* AsNiSc<sub>2</sub> [Pmmn, orthorhombic]: r2SCAN meta-GGA bulk modulus K 88 GPa
* ReSi<sub>4</sub>V [Cmmm, orthorhombic]: r2SCAN meta-GGA bulk modulus K 223 GPa
* KSc<sub>24</sub>Te<sub>27</sub> [C2/m, monoclinic]: r2SCAN+rVV10 bulk modulus K 61 GPa
* B<sub>2</sub>CRe<sub>2</sub> [P6<sub>3</sub>/mmc, hexagonal]: r2SCAN meta-GGA bulk modulus K 389 GPa
* HfLa<sub>2</sub>MnO<sub>24</sub>W<sub>6</sub> [P1, triclinic]: r2SCAN meta-GGA bulk modulus K 56 GPa
* Ni<sub>5</sub>Pt<sub>3</sub>W<sub>4</sub> [P2, monoclinic]: r2SCAN meta-GGA bulk modulus K 288 GPa
* CaGe<sub>3</sub>Pr [Cmcm, orthorhombic]: r2SCAN meta-GGA bulk modulus K 62 GPa
* CCuSr [P-3m1, trigonal]: r2SCAN meta-GGA bulk modulus K 48 GPa
* NScW [P4/nmm, tetragonal]: r2SCAN meta-GGA bulk modulus K 232 GPa
* AlMg<sub>8</sub>O<sub>32</sub>V<sub>15</sub> [R-3m, rhombohedral]: r2SCAN+U bulk modulus K 178 GPa
* N<sub>24</sub>NaSi<sub>12</sub>TiW<sub>5</sub> [Pm, monoclinic]: r2SCAN+rVV10 bulk modulus K 102 GPa
* Mo2NiPt3 [Pmmm]: r2SCAN meta-GGA bulk modulus K 285 GPa
* Ba4Zr3TiO12 [P4/mmm]: r2SCAN meta-GGA bulk modulus K 166 GPa
* CN<sub>4</sub>Zr<sub>5</sub> [R-3m, rhombohedral]: DFT (PBEsol) bulk modulus K 261 GPa
* Ba<sub>4</sub>Cu<sub>3</sub>O<sub>12</sub>Re [I4/mmm, tetragonal]: r2SCAN+U bulk modulus K 103 GPa
* Cr<sub>3</sub>O<sub>5</sub>Rb [P2<sub>1</sub>/m, monoclinic]: r2SCAN meta-GGA bulk modulus K 116 GPa
* Ca<sub>3</sub>Mn<sub>8</sub>O<sub>16</sub>Sr [P1, triclinic]: r2SCAN+U bulk modulus K 137 GPa
* Co<sub>8</sub>Ge [I4/mmm, tetragonal]: r2SCAN meta-GGA bulk modulus K 191 GPa
* Cu2IrO3 [C2/m]: r2SCAN meta-GGA bulk modulus K 168 GPa
* Cd<sub>2</sub>Er [P6/mmm, hexagonal]: r2SCAN meta-GGA bulk modulus K 65 GPa
* CuKPRb [Pnma, orthorhombic]: r2SCAN+rVV10 bulk modulus K 22 GPa
* C<sub>14</sub>LiO<sub>9</sub>Ta<sub>5</sub>Ti<sub>16</sub> [P1, triclinic]: r2SCAN meta-GGA bulk modulus K 245 GPa
* Si<sub>2</sub>Ta [Cmcm, orthorhombic]: r2SCAN meta-GGA bulk modulus K 169 GPa; vs observed: Si2Ta (P6422): bulk modulus 192.5 GPa (295 K, resonant ultrasound spectroscopy)
* CaLa<sub>2</sub>Sb<sub>2</sub>SrTe<sub>2</sub> [I4/mmm, tetragonal]: r2SCAN meta-GGA bulk modulus K 46 GPa
* HfRu<sub>4</sub>Si<sub>2</sub>Zr [P4/mmm, tetragonal]: r2SCAN meta-GGA bulk modulus K 241 GPa
* Mg<sub>5</sub>O<sub>15</sub>Ta<sub>4</sub> [P1, triclinic]: r2SCAN meta-GGA bulk modulus K 169 GPa
* Au7Hg [I4/mmm]: r2SCAN meta-GGA bulk modulus K 140 GPa
* Mg<sub>16</sub>S<sub>3</sub>Se<sub>12</sub>Te [P6<sub>3</sub>/mmc, hexagonal]: r2SCAN meta-GGA bulk modulus K 67 GPa
* B2TeO6 [P-3]: r2SCAN meta-GGA bulk modulus K 40 GPa
* O<sub>26</sub>Sc<sub>3</sub>YZr<sub>10</sub> [P-1, triclinic]: r2SCAN+rVV10 bulk modulus K 220 GPa
* CdGeTeO6 [P312]: r2SCAN meta-GGA bulk modulus K 138 GPa
* La2Pd [Pnma]: r2SCAN meta-GGA bulk modulus K 44 GPa